Simulation summary

When the Sb_S defect (site 4 of 4) in monoclinic TaS4 [#15] (6.25% Sb doping) is calculated with r2SCAN+D3(BJ), the length of lattice vector b is 10.74 Å, the c-axis length is 6.983 Å, the mean distance between the dopant and the closest atom is 2.466 Å and the volume change per atom is 2.721 %.
We ran PBEsol on VH4O2Cl2 [C2/m] (remark: not the ground state) and found that its length of lattice vector b is 8.595 Å, its c-axis length is 3.595 Å, its volumetric mass density is 2.391 g/cc, its mean NN distance is 1.369 Å, its conventional-cell β is 100.9 ° and its average distance d_avg from Cl to the 2 nearest atoms is 2.147 Å.
When orthorhombic Na2FeBr4 [#65] is calculated with HSE06 (remark: doubtful), the length of lattice vector b is 11.67 Å and the c-axis length is 4.019 Å.
When the Li_Ag defect in monoclinic AgNCO [#11] (12.5% Li doping) is calculated with r2SCAN+D3(BJ) (remark: doubtful), the length of lattice vector b is 6.227 Å, the c-axis length is 5.401 Å and the ⟨d_NN⟩ (dopant site, 2-fold coordination) is 1.989 Å.
When the Cd_Na defect in orthorhombic CsNa2As [#59] (1 out of 16) is calculated with r2SCAN (remark: doubtful), the length of lattice vector b is 6.973 Å.
Measurements on PdSeO3 (C2/m) find a = 6.788, b = 7.03, c = 7.008 Å (single crystal, single-crystal X-ray diffraction, on the paper's own axes). We ran rVV10 on monoclinic PdSeO3 [#12] and found that its length of lattice vector b is 7.054 Å, its volumetric mass density is 5.068 g/cc, its mean NN distance is 1.812 Å, its conventional-cell β is 122.5 ° and its average distance d_avg from Se to the 3 nearest atoms is 1.768 Å.
When PrGeSi [Imma] is calculated with PBEsol, the length of lattice vector b is 4.057 Å, the volumetric mass density is 6.564 g/cc, the mean NN distance is 2.622 Å and the min. internuclear distance is 2.326 Å.
We ran r2SCAN on monoclinic ScIrGa2 [#11] (remark: doubtful: two programs disagree under PBEsol) and found that its length of lattice vector b is 6.595 Å.
We ran PBEsol on a free-standing 2D crystal of HgPF6Br (remark: doubtful) and found that its length of lattice vector b is 5.587 Å and its thickness between the outermost atoms is 4.457 Å.
We ran r2SCAN on the Ga_Sn defect in monoclinic ordered Sn0.25Si0.75 [#12] (25% Ga doping) and found that its length of lattice vector b is 3.872 Å, its ⟨d_NN⟩ (dopant site, 4-fold coordination) is 2.480 Å and its volume change per atom is -3.409 %.
When Cd substituting for Bi (site 2 of 4) in a sheet of Bi4Sb2S2Te7 (25% Cd) is calculated with r2SCAN (remark: doubtful), the length of lattice vector b is 22.24 Å.
When monoclinic InCu7O4 [#12] is calculated with r2SCAN (remark: doubtful), the length of lattice vector b is 6.001 Å.
When Zn replacing B (site 1 of 3) in AlBN$_{2}$ [Imm2, #44] (12.5% Zn-doped) is calculated with r2SCAN+D3(BJ) (remark: doubtful: two programs disagree under rev-vdW-DF2), the length of lattice vector b is 24.88 Å.
When the I_Cl defect (site 3 of 4) in triclinic SrCl4 [#2] (1 out of 24) is calculated with r2SCAN (remark: doubtful), the length of lattice vector b is 7.969 Å and the c-axis length is 7.905 Å.
When monoclinic Bi4P3Se [#6] is calculated with PBEsol, the length of lattice vector b is 3.968 Å, the volumetric mass density is 8.225 g/cc, the mean NN distance is 2.773 Å and the average distance d_avg from Bi to the 6 nearest atoms is 2.953 Å.
When Au7In2Ga2 [C2/m] is calculated with PBEsol, the length of lattice vector b is 8.864 Å, the c-axis length is 4.218 Å, the volumetric mass density is 13.60 g/cc, the mean NN distance is 2.624 Å, the conventional-cell β is 108.4 ° and the average distance d_avg from In to the 8 nearest atoms is 2.870 Å.
As measured, OsOCl2 (Immm) has b = 3.701 Å (on the paper's own axes). When orthorhombic OsOCl2 [#71] is calculated with r2SCAN+D3(BJ) (remark: doubtful), the length of lattice vector b is 3.701 Å.
When the Br_O defect (next to 1 Te) in γ-TeO2 [#19] (1 out of 16) is calculated with HSE06 (remark: doubtful: two programs disagree under PBEsol), the length of lattice vector b is 5.272 Å.
We ran r2SCAN on the F_O defect (3-fold site) in orthorhombic SrCu2O3 [#65] (16.7% F doping) (remark: doubtful) and found that its length of lattice vector b is 11.43 Å.
When SrCo2O3 [Cmmm] is calculated with r2SCAN, the length of lattice vector b is 11.36 Å, the c-axis length is 3.572 Å, the volumetric mass density is 5.386 g/cc, the mean NN distance is 1.978 Å and the average distance d_avg from Sr to the 8 nearest atoms is 2.644 Å.
When the Se_S defect (site 1 of 3) in monoclinic Rb2SiS3 [#12] (4.17% Se doping) is calculated with HSE06, the length of lattice vector b is 6.944 Å, the c-axis length is 9.755 Å, the ⟨d_NN⟩ (dopant site, 2-fold coordination) is 2.341 Å and the volume change per atom is 0.574 %.
When Ga3PAs2 [C2/m] is calculated with r2SCAN, the length of lattice vector b is 11.25 Å, the c-axis length is 3.690 Å, the volumetric mass density is 5.932 g/cc, the mean NN distance is 2.589 Å and the average distance d_avg from Ga to the 6 nearest atoms is 2.632 Å.
When triclinic NiAu5In4 [#2] is calculated with r2SCAN, the length of lattice vector b is 5.455 Å.
When orthorhombic Na2YbCdSb2 [#26] is calculated with PBEsol (remark: doubtful), the length of lattice vector b is 9.129 Å and the c-axis length is 7.621 Å.
Measurements on FeB (Cmcm) find a = 2.951, b = 7.564, c = 2.953 Å (powder, X-ray diffraction, on the paper's own axes). Measurements on FeB (Pnma) find a density of 6.75 g/cm³. When orthorhombic FeB [#63] is calculated with PBEsol, the length of lattice vector b is 7.385 Å, the c-axis length is 2.952 Å, the volumetric mass density is 7.163 g/cc, the mean NN distance is 1.963 Å and the average distance d_avg from Fe to the 7 nearest atoms is 2.113 Å.
When the Sn_In defect (next to 1 In and 3 S) in monoclinic ordered In0.75Ga0.25Te0.25S0.75 [#6] (16.7% Sn doping) is calculated with r2SCAN, the length of lattice vector b is 4.012 Å, the c-axis length is 11.16 Å and the volume change per atom is -3.893 %.
We ran r2SCAN on the F_N defect (next to 2 Hf, 3 Nb and 1 Zr) in monoclinic ordered Hf0.5Zr0.5NbN2 [#12] (12.5% F doping) and found that its length of lattice vector b is 3.204 Å, its c-axis length is 5.584 Å, its ⟨d_NN⟩ (dopant site, 6-fold coordination) is 2.475 Å and its volume change per atom is 2.729 %.
When orthorhombic GaIn2N3 [#44] is calculated with HSE06, the length of lattice vector b is 10.24 Å, the volumetric mass density is 6.742 g/cc, the mean NN distance is 2.020 Å and the average distance d_avg from In to the 4 nearest atoms is 2.150 Å.
When Cs substituting for K in KHO [P21/c] (1 in 24) is calculated with HSE06, the length of lattice vector b is 3.987 Å and the ⟨d_NN⟩ (dopant site, 9-fold coordination) is 2.932 Å.
When triclinic BeSe8 [#1] (distant pair) is calculated with rev-vdW-DF2, the length of lattice vector b is 6.692 Å, the c-axis length is 9.903 Å and the shortest Be–Be distance is 3.638 Å.
When orthorhombic Ba2Ga3Si [#69] is calculated with r2SCAN, the length of lattice vector b is 10.27 Å and the c-axis length is 15.01 Å.
We ran r2SCAN+D3(BJ) on a substitutional Be impurity at the Ag site in AgC4N3 [Ima2, no. 46] (substitution level 1/4) (remark: doubtful) and found that its length of lattice vector b is 10.34 Å.